First-principles data

crystal	symmetry	system	functional	remark	result	experiment
Fe₃Ge	Pm3̄n, No. 223	-	r²SCAN	-	D(E) averaged from about 0.4 eV below to about 0.4 eV above E_F 0.428 states/eV per atom; DOS spin polarization near E_F -36.11 %; largest local magnetic moment (spin contribution) 2.791 μB; M_orb for the most magnetic atomic species 0.067 μB	Fe3Ge (Pm-3m): ordered moment = 2.2 μB (for Fe, magnetization and Mossbauer spectroscopy)
IrFe₃Ti₄	P4/mmm, No. 123	-	GGA-PBEsol	-	D(E) averaged from about 0.4 eV below to about 0.4 eV above E_F 0.740 states/eV per atom; DOS spin polarization near E_F 26.13 %; largest local magnetic moment (spin contribution) 0.485 μB; MAE (positive for easy axis) 0.001 meV per atom; magnetocrystalline anisotropy energy density (positive for an easy axis) 0.007 MJ/m³; M_orb for the most magnetic atomic species 0.007 μB	-
ordered ScTe₀.₅S₀.₅	R3m, No. 160	-	GGA-PBEsol	-	D(E) averaged from about 0.4 eV below to about 0.4 eV above E_F 0.342 states/eV per atom	-
Sr3Pb3N2Bi2	P-6m2	1 + 1 superlattice	GGA-PBEsol	-	D(E) averaged from about 0.4 eV below to about 0.4 eV above E_F 0.178 states/eV per atom	-
BiGa₂CoLa	P4/mmm, No. 123	-	vdW-DF	-	D(E) averaged from about 0.4 eV below to about 0.4 eV above E_F 0.754 states/eV per atom; modulus of rigidity (Hill average) 21.56 GPa; E_Hill 56.87 GPa; single-crystal elastic constant C11 114.4 GPa; single-crystal elastic constant C12 36.99 GPa; single-crystal elastic constant C13 23.62 GPa	-
GaIr₂W	P4/mmm, No. 123	-	LDA+SOC	-	D(E) averaged from about 0.4 eV below to about 0.4 eV above E_F 0.412 states/eV per atom	-
Fe₂Sr₂As₂N	C2/m, No. 12	-	MGGAC	doubtful: the cells may be in different spin or electronic states, so their differences needn't come from the stated change	D(E) averaged from about 0.4 eV below to about 0.4 eV above E_F 0.602 states/eV per atom	-
Pt₂TeSeS₂	P3m1, No. 156	(2+2) SL	r2SCAN+D3(BJ)	-	D(E) averaged from about 0.4 eV below to about 0.4 eV above E_F 0.219 states/eV per atom	-
ZrPtNiCd	F-43m	-	AM05	-	D(E) averaged from about 0.4 eV below to about 0.4 eV above E_F 0.677 states/eV per atom	-
Ag₂PdSe	Cmcm, No. 63	-	r²SCAN	-	D(E) averaged from about 0.4 eV below to about 0.4 eV above E_F 0.141 states/eV per atom	-
IrGe	P6₃/mmc, No. 194	-	LDA	-	D(E) averaged from about 0.4 eV below to about 0.4 eV above E_F 0.360 states/eV per atom	-
YMg₅	Cmmm, No. 65	-	r2SCAN+rVV10	-	D(E) averaged from about 0.4 eV below to about 0.4 eV above E_F 0.560 states/eV per atom	-
GaFeRuCr	F4̄3m, No. 216	-	N12	-	D(E) averaged from about 0.4 eV below to about 0.4 eV above E_F 0.900 states/eV per atom; DOS spin polarization near E_F 68.10 %; largest local magnetic moment (spin contribution) 1.172 μB	-
Mo₂VTiSe₄Te₄	P3m1, No. 156	(1+1) SL	LDA	-	D(E) averaged from about 0.4 eV below to about 0.4 eV above E_F 0.488 states/eV per atom; DOS spin polarization near E_F -9.09 %; largest local magnetic moment (spin contribution) 0.712 μB	-
ZrTiSi	P4/nmm	1 + 1 superlattice	AM05	-	D(E) averaged from about 0.4 eV below to about 0.4 eV above E_F 0.841 states/eV per atom	-
TiTaSi₄	F222, No. 22	(1+1) SL	GGA-PBEsol	-	D(E) averaged from about 0.4 eV below to about 0.4 eV above E_F 0.282 states/eV per atom; modulus of rigidity (Hill average) 130.6 GPa; E_Hill 313.4 GPa; isotropic Poisson ratio (VRH) 0.200; polycrystalline longitudinal elastic wave velocity v_l 7.200 km s⁻¹; polycrystalline shear wave velocity 4.408 km s⁻¹	-